Computed values

Ta2ReTe3S3 (Cm) by optPBE-vdW => calculated bandgap 0.0 eV
HgAlBSnO6 (R3) by DFT-r2SCAN => calculated bandgap 1.9 eV
ordered Ta1.5Nb0.5WRu (Pmm2) by HSE12s => calculated bandgap 0.0 eV
Nb3ZrSe8 (R-3m), (0001) in-plane biaxial strain of +2.4% by DFT-HSE06 => calculated bandgap 0.0 eV
V2CSb (P6_3/mmc), (0001) in-plane biaxial strain of +4.5% by HISS+SOC => calculated bandgap 0.0 eV
HgNa2Br4 (Cmmm) by DFT-HSE06 => calculated bandgap 3.0 eV
Fe6In2N (P4/mmm) by DFT-HSE06 => calculated bandgap 0.0 eV
alpha-silver antimony disulfide (C2/c), (100) in-plane biaxial strain of +2.4% by HSE06@PBE => calculated bandgap 2.2 eV; vs measured: unstrained AgSbS2 (miargyrite, C2/c): band gap = 1.7 eV
GeH3BCl5NSi (P2_1/m) by PBEsol+D3(BJ) => calculated bandgap 4.9 eV
Cu2ZnGaTe4 (Fmm2) by WC => calculated bandgap 0.0 eV
ordered Cd2SnS1.5Te1.5 (P3m1), at the lattice parameters of Pb4Sn2S3Te3 by DFT-HSE06 (remark: doubtful: a control may not isolate what it is meant to, or may not be quite as described) => calculated bandgap 0.3 eV
Zn2LuYP2O2 (P2/m) by TPSS => calculated bandgap 1.0 eV
In2AgAu2Pt (R3m), P = 4.5 GPa by DFT-r2SCAN => calculated bandgap 0.0 eV
In6AsP5 (P31m), [11-20], [1-100] shear strain component = +3% by r2SCANh => calculated bandgap 1.4 eV
Ge2SeTe, sheet, +1.5% biaxial strain in its plane by N12-SX (remark: doubtful: it relaxed to a cell whose proportions differ from the given one's by over 8%) => calculated bandgap 1.4 eV
Al2InSc3N6 (Amm2), +2.4% [010] uniaxial strain by B1WC => calculated bandgap 1.8 eV
GaMo2C MAX phase, -0.8% [0001] uniaxial strain by DFT-r2SCAN => calculated bandgap 0.0 eV; vs measured: unstrained GaMo2C (MAX phase, P63/mmc): band gap = 0 eV (a metal, no gap)
MnInMgCl6 (P312) by DFT-r2SCAN => calculated bandgap 0.0 eV
cubic inverse perovskite Ca3GeO, (001) in-plane biaxial strain of +2% by HSE12s => calculated bandgap 0.3 eV; vs measured: Ca3GeO (Imma): optical gap = 0.8 eV (from a Tauc plot for a direct gap, at room temperature, by diffuse reflectance, on a pressed powder)
Sn2H2Cl4 (P2_1/c) by rev-vdW-DF2 => calculated bandgap 3.2 eV
K4HF3 (Pm-3m) by evGW0@PBEsol => calculated bandgap 7.8 eV
CdI2 (cadmium diiodide), 2D sheet by DFT-PBEsol => calculated bandgap 2.5 eV
HfZr2In (P4/mmm) by DFT-HSE06 => calculated bandgap 0.0 eV
C5H5ClIAs (P2_1/m) by HSE06+D3(BJ) => calculated bandgap 3.3 eV
Co2Pt3 (Cmmm) by PBEsol+DMFT => calculated bandgap 0.0 eV
Sr2LuFeO6 (Fm-3m) by DFT-HSE06 => calculated bandgap 1.8 eV
TiMnPdCd (Pmmm), -1.5% biaxial strain in the (010) plane by PBEsol+DMFT => calculated bandgap 0.0 eV
Hg2CdS2Se (R3m), (0001) in-plane biaxial strain of -1.5% by HSE12s => calculated bandgap 0.7 eV
rutile SnO2 (P42/mnm) by HSE03 => calculated bandgap 2.4 eV; vs measured: band gap = 3.5 eV (approximate)
Al3CuCo3 (R3m), +3% uniaxial deformation along [0001], cell otherwise fixed by DFT-HSE06 => calculated bandgap 0.0 eV
Rb2Si2Se5 (C2/c), (001) in-plane biaxial strain of -1.2% by DFT-HSE06 => calculated bandgap 3.5 eV
In2Ir3Sr (P6/mmm) by r2SCAN+rVV10 => calculated bandgap 0.0 eV